First-principles data

crystal  symmetry  system  measured  theory  remark  result
Nb  Im-3m  self-supporting film (orientation (100), thickness 1.16 nm), 7 ML thick  -  r²SCAN  not checked against measurements  excess energy over the bulk crystal (0 K) 0.483 eV/atom; excess energy per nominal surface area (0 K) 2.46 J/m²
InN(11-20) surface without adsorbates  -  reaction Ge (adatom) + In (top layer) → Ge (top layer) + In (adatom) (an adatom's exchange into the top layer), 1.40 nm² supercell  -  r2SCAN+rVV10  not checked against measurements  activation barrier 0.76 eV; reverse barrier (from an intermediate) 2.17 eV
MoI4(g) + 6 SiH2I2(g) → MoSi2(s) + 4 SiI4(g) + 6 H2(g)  -  -  -  optB88-vdW//rev-vdW-DF2  this method missed its lab check, putting depositions too far uphill  electronic reaction energy -2.86 eV; reaction free energy with each gas at 1 bar (200 °C) -3.74 eV; reaction free energy with each gas at 1 bar (300 °C) -3.88 eV; reaction free energy with each gas at 1 bar (400 °C) -4.04 eV
α-quartz SiO2  P3_221  complex formed by tin substituting for silicon and boron substituting for silicon (Sn_Si–B_Si), charge 0, spin 1/2, about C1 symmetry, nucleus: O with 1 B at 1.50 Å and 1 Sn at 1.97 Å, with the most spin  -  PBEsol on HSE06 geometries  -  isotropic ¹⁷O hyperfine coupling a -30.3 MHz; axial ¹⁷O hyperfine coupling b (A∥ = a + 2b) -73.2 MHz; net spin on the atom (in its Voronoi cell) 0.478 electrons
clean Ge(100)-p(2×2) surface with asymmetric dimers  -  Cl atom (bonded to Ge of the surface) of the adsorbed product of the step HfCl4 → HfCl3* + Cl*, surface coverage 0.78 nm⁻²  -  r2SCAN ΔSCF on r2SCAN+rVV10 geometries  not checked against measurements; the product may have lower forms  core-level Cl 2p3/2 binding-energy shift (relative to Cl bonded to Hf in gaseous HfCl4) -3.19 eV; initial-state part of the Cl 2p3/2 shift (relative to Cl bonded to Hf in gaseous HfCl4) -1.05 eV; final-state (screening) part of the Cl 2p3/2 shift (relative to Cl bonded to Hf in gaseous HfCl4) -2.14 eV
C  Fd-3m  N on C's site next to a vacancy of C, in its lowest form at each charge  -  r²SCAN  -  transition level above valence band (+1/0) 0.43 eV; pressure coefficient of the transition level's height above the valence band (+1/0) 3 meV/GPa; pressure coefficient of the transition level's depth below the conduction band (+1/0) 3 meV/GPa
a-InGaZnO (In:Ga:Zn = 3:1:1)  -  In atom (with a share of the trapped electrons; neighbours O at 2.16, 2.22, 2.25, 2.32 and 2.33 Å; nearest metal In at 2.88 Å; 1.8 Å from the defect) at an O vacancy (charge 0; the missing O was bonded to 3 In; nearest metals In at 1.7 Å, In at 1.8 Å, In at 2.2 Å, In at 3.2 Å and Ga at 3.6 Å)  -  HSE06 ΔSCF on r2SCAN geometries  not checked against measurements; a learned potential made the glass  core-level In 3d binding-energy shift (relative to its element's mean in the defect-free film) -0.43 eV
C2H6 adsorbate on a clean TiSi2(001) substrate (C54 phase)  -  molecular adsorption, coverage 0.64 nm⁻²  -  rev-vdW-DF2  not checked against measurements; the thin slab distorts; the surface is metastable, as it has a lower form  adsorption energy (negative if bound) -0.40 eV
Ga in place of one Si atom 0.6 Å below the Co/Si-terminated CoSi(100) surface  -  -  -  RPBE on rescaled rev-vdW-DF2 geometries  the same calculation in rev-vdW-DF2 missed its lab check on pure metals  segregation energy (from the like site 4.4 Å deep, negative if this site is favored) -0.29 eV
one Au atom on free-standing monolayer h-BN with a single B vacancy whose 3 rim atoms are replaced by O  -  -  -  HSE06+rVV10 on r2SCAN+rVV10 geometries  the same calculation in r2SCAN+rVV10 missed its lab check  binding energy (at its deepest site, against the free atom, positive if bound) 0.33 eV; energy relative to the free atom (at the transition state for passing through) 3.17 eV; energy relative to an adatom on the pristine sheet (at its deepest site) 0.00 eV; energy relative to an adatom on the pristine sheet (at the transition state for passing through) 3.49 eV
face-centered cubic Rh(100) coated with a thin melt-quenched Rh2O3 film  -  layer coverage 43 nm⁻², mean over 2 configurations, surface supercell area 116 Å²  -  r2SCAN + Boltzmann transport  this method missed its lab check; a learned potential made the layer  diffuseness 1 - p of electron scattering (share of drift momentum lost, 0 if specular) 0.871; added resistivity times thickness per surface of a thick film 5.80 μΩ cm nm
bare m-HfO2(001) surface  -  ordered monolayer of the sulfonic acid C12H26O3S (R-SO3H → RSO3* + H*, R = dodecyl, H* on a surface anion), 2.53 molecules/nm², 2 per cell  -  optB88-vdW on rev-vdW-DF2 geometries  this kind of calculation missed its lab check; such changes were mostly too negative; includes a rearrangement of the surface  change in work function on coating (the step in the vacuum level, with no band bending) -1.35 eV
single Rh adatom at a B-type step on Rh(111) with 50% Mn in the edge row, at every other site  -  -  -  transition-state theory on RPBE with PBEsol's prefactor  the same calculation in r2SCAN+rVV10 missed its lab check on barriers; the adatom is metastable, as it's lower once it enters or rearranges the surface; the added element's arrangement is assumed  rate per path of descending the step by a hop (25 °C) 0.11 s⁻¹; rate per path of descending the step by a hop (100 °C) 52 s⁻¹; rate per path of descending the step by a hop (250 °C) 57000 s⁻¹; rate per path of descending the step by a hop (400 °C) 2.8e+06 s⁻¹
a shorted capacitor of polar (Pca21) Hf0.5Zr0.5O2 (001) between CoSi2(110) electrodes  -  8 cation planes thick, ordered alloy, fluorite-type CoSi2 strained to fit the film, abrupt single-domain model, polarization counted from cubic fluorite, at the interface that the polarization points toward  -  r2SCAN+rVV10  not checked against measurements; the film reconstructed here  distance from the film's outermost cations to the electrode's first plane 2.42 Å; buckling of the electrode's first plane 0.33 Å; Bader charge of the nearer half of the electrode 0.14 e/nm²; mean Bader charge of the film's outermost O -1.42 e; greatest height of the film's O beyond its outermost cations 1.09 Å
MgF2(110) facet  -  reaction Mg* + 2 F* + 2 Hhfac(g) → Mg vacancy + Mg(hfac)2(g) + 2 HF(g) at a top Mg atom (originally bonded to 5 F), 1.58 nm² supercell  -  RPBE//r2SCAN+rVV10  r2SCAN+rVV10 missed its lab check on which materials etch  overall reaction energy per atom removed 2.89 eV
epsilon-Ti2N  P42/mnm  -  formation enthalpy = -397.4 kJ/mol (handbook value quoted as experimental)  rev-vdW-DF2  not checked against measurements  energy of formation -1.4 eV per atom
O vacancy occupied by two H in amorphous In-Ga-Zn oxide with In:Ga:Zn = 2:1:1  -  mean of the values at the individual sites  -  HISS + transition-state theory with r2SCAN prefactors  a learned potential made the glass; not checked against measurements  log10 of the lowest-barrier hop's rate per second (charge 0, H moves among the metals, at 100 °C) 5.2; log10 of the lowest-barrier hop's rate per second (charge 0, H moves among the metals, at 250 °C) 7.5; log10 of the lowest-barrier hop's rate per second (charge 0, H moves among the metals, at 400 °C) 8.8
polar orthorhombic (Pca2_1) Hf0.5Zr0.5O2, Al on 6.25% of cation sites, Ge on 3.12% of cation sites, compensating O vacancies on 1.56% of O sites  -  at zero stress, single quasirandom Zr15Hf14Al2GeO63 supercell without domain walls, tensor axes: 1 long axis, 3 along P (P = 0 in fluorite)  -  DFT-LDA  not checked against measurements  elastic constant C11 349 GPa; elastic constant C22 400 GPa; elastic constant C33 407 GPa; elastic constant C23 144 GPa; elastic constant C13 119 GPa; elastic constant C12 147 GPa
surface dissociation step CH2* + * → CH* + H* on Al/Rh-terminated RhAl(110)  -  -  -  r2SCAN+rVV10//rev-vdW-DF2  the same calculation in rev-vdW-DF2 missed its lab check  activation barrier from the adsorbed reactant 0.70 eV
self-trapped-hole peroxide center with net charge +2 in amorphous In-Zn mixed oxide ([In]:[Zn] = 1:2)  -  on atoms within a few Å of an O site at the top of the valence band, originally bonded to Zn at 1.92 Å, Zn at 1.94 Å, In at 2.09 Å, Zn at 2.10 Å, Fermi level at the conduction band minimum, against the perfect film  -  DD-PBE0  a learned potential made the glass; not checked against measurements, and a related check on crystals missed; one site in one model  formation energy (charge +2) 3.48 eV
Cu  Fm-3m  freestanding nanowire (growth direction [110], diameter 0.48 nm), 4 atoms in one repeat length  -  r²SCAN  this method missed its lab check on elements' work functions  work function 4.44 eV
amorphous TiO2 with 4.1 OH per nm²  -  MoCl5 adsorbed on a full inhibitor layer of butylphosphonic acid (bound by BuPO3H2 + OH* → PC4H10O3* + H2O; 3.4 per nm²), 1.46 nm² cell  -  transition-state theory on optB88-vdW//r2SCAN+rVV10  not checked against measurements; one patch of a glass that a learned potential made; with estimated vibrations  Arrhenius activation energy of molecular desorption (400 °C) 0.82 eV; log10 of the rate constant of molecular desorption in s⁻¹ (250 °C) 8.6; log10 of the rate constant of molecular desorption in s⁻¹ (400 °C) 10.4; log10 of the rate constant of molecular desorption in s⁻¹ (550 °C) 11.5
bare Ru(0001)  -  reaction ZnEt* → Zn* + Et* (further dissociation; following ZnEt2 → ZnEt* + Et*; the grafted Zn is bonded to three Ru of the surface), 1.01 nm² cell  -  r2SCAN+rVV10  -  zero-point correction to the activation barrier -0.04 eV; zero-point correction to the reaction energy -0.05 eV
one phosphorus atom incorporated in delta-phase Ni2Si at the silicon lattice site 0.6 Å below the (100) surface terminated by nickel  -  lattice constants ordered b < a < c  -  r2SCAN+rVV10 on rescaled rev-vdW-DF2 geometries  the same calculation in rev-vdW-DF2 missed its lab check on pure metals; the clean slab may be magnetic  substitution energy (P taken from gaseous PH3 minus 3/2 H2, Si returned to solid Si) -0.82 eV
rearranged NH2- and NH-terminated amorphous Si3N4 surface in which 2.6 NH2 groups per nm² have been replaced by chlorine  -  reaction NH2(surface) + HCl(g) → Cl(surface) + NH3(g), 1.16 nm² supercell  -  rev-vdW-DF2//r2SCAN+rVV10  not checked against measurements; its edge-sharing tetrahedra may be unusually reactive; one patch of a glass that a learned potential made  mean reaction energy (from zero up to this coverage) -0.42 eV; mean reaction energy (from 1.7 per nm² up to this coverage) -0.29 eV
an O vacancy in a stack of monoclinic HfO2(010) between TiN(001) electrodes with 7.5 more O per nm²  -  4.1 Å from the electrode's outer plane at interface 1, in the monoclinic HfO2, at a site bonded to 3 Hf, 9.4×10¹³ per cm²  -  r²SCAN  one site in one model; the defect moves or rebonds away from this site; includes another atom's leaving its site; only metastable here  number of Bader electrons that the electrode gains from the defect 1.00; shortest distance across the vacancy, Hf-Hf 3.25 Å
a-InGaZnO (In:Ga:Zn = 10:1:1)  -  O atom (bonded to 3 In; 2.85 Å from the defect) at an O vacancy holding one H (charge -1; as H on metal; the missing O was bonded to 3 In; nearest metals In at 2.1 Å, In at 2.1 Å, In at 3.1 Å, In at 3.6 Å and Ga at 3.7 Å)  -  LAK on r2SCAN geometries  such values missed their lab check; a learned potential made the glass; it may ionize in a larger cell; metals trap two of the electrons, and in HSE06 such forms are almost never as stable as charge +1; includes a lasting rearrangement of the glass  quadrupole coupling C_Q of ¹⁷O 5.11 MHz
Cu native-oxide surrogate, Cu2O(100) with 5.6 bridging OH per square nanometer  -  reaction [C2H5O]* + Hf(NMe2)4 → NMe2* + [C2H5O]Hf(NMe2)3 (Hf(NMe2)4 = tetrakis(dimethylamido)hafnium) at a full inhibitor layer of ethanol (bound by EtOH + OH* → C2H5O* + H2O; 5.6 per nm²), less one molecule per cell,, surface cell area 1.43 nm²  -  optB88-vdW//r2SCAN+rVV10  not checked against measurements; from a constrained structure, not a true saddle  transition-state energy (relative to the separated reactants) 1.81 eV; activation barrier (from the adsorbed state) 2.67 eV
4H-SiC  -  tungsten substituting for silicon (W_Si), lattice site of multiplicity 2 and Wyckoff letter a, bonded to 4 C, bond lengths averaging 1.88 Å  -  G₀W₀@r2SCAN + r2SCAN relaxation energies  spin-orbit coupling matters here, and is left out; less sure for a partly filled d or f shell; the host's gap may be too narrow; not converged with the cell's size; not checked against measurements  transition level above valence band (+2/+1) 1.19 eV
a-InGaZnO (In:Ga:Zn = 1:3:2)  -  O atom (bonded to 1 In, 1 Ga and 2 Zn at 1.86 to 2.32 Å), pristine structure from quench run 5  -  HSE06 on r2SCAN geometries  such values missed their lab check; a learned potential made the glass  quadrupole coupling C_Q of ¹⁷O -3.00 MHz
non-crystalline In-Ga oxide of metal composition In:Ga = 1:5  -  Ga atom (bonded to 5 O; to 4 O without the defect; 2.60 Å from the defect) at interstitial H (charge -1; as a hydroxyl; nearest metals Ga at 2.6 Å, Ga at 2.6 Å, Ga at 2.7 Å, Ga at 2.8 Å and Ga at 2.8 Å)  -  r²SCAN  such values missed their lab check; a learned potential made the glass; metals trap two of the electrons, and in HSE06 such forms are almost never as stable as charge +1; includes a lasting rearrangement of the glass  quadrupole coupling C_Q of ⁷¹Ga -12.3 MHz; field-gradient asymmetry η 0.23
a shorted capacitor of tetragonal (P4mm) PbTiO3 (001) between SrO-ended SrRuO3(001) electrodes  -  17 cation planes thick, ending in TiO2, at -3% biaxial strain, cubic perovskite SrRuO3 strained to fit the film, abrupt single-domain model, planes counted from the interface that the polarization points away from  -  r2SCAN+rVV10  not checked against measurements  density of states at the Fermi level in cation plane 1 0.0032 per eV per cation; density of states at the Fermi level in cation plane 2 0.00027 per eV per cation; density of states at the Fermi level in cation plane 3 4.3e-05 per eV per cation; density of states at the Fermi level in cation plane 4 1.1e-05 per eV per cation; density of states at the Fermi level in cation plane 5 1.5e-06 per eV per cation; density of states at the Fermi level in cation plane 6 3.1e-07 per eV per cation